Simulation summary

Crystal; Space group; Functional; Shear modulus μ [GPa]; Young's modulus E [GPa]; measured
Mg8TeS7; F-43m; r2SCAN meta-GGA; 20; 53; -
Ti3SnN; Pm-3m; r2SCAN meta-GGA; 75; 193; -
AlSbO4; I41md; r2SCAN meta-GGA; 131; 329; -
W5V3Ti2Sc2B8C4; Amm2; DFT (PBEsol); 187; 461; -
sphalerite (zinc(II) sulfide); -; r2SCAN meta-GGA; 36; 93; shear modulus 31.5 GPa (295 K, Voigt-Reuss-Hill average of measured elastic constants), Young's modulus 74.5 GPa (zinc blende)
Cd9O2S7; P-4m2; r2SCAN meta-GGA; 18; 50; -
YHf2Ga9; P4/mmm; r2SCAN meta-GGA; 39; 103; -
Ta3CN2; P-62m; r2SCAN meta-GGA; 224; 551; -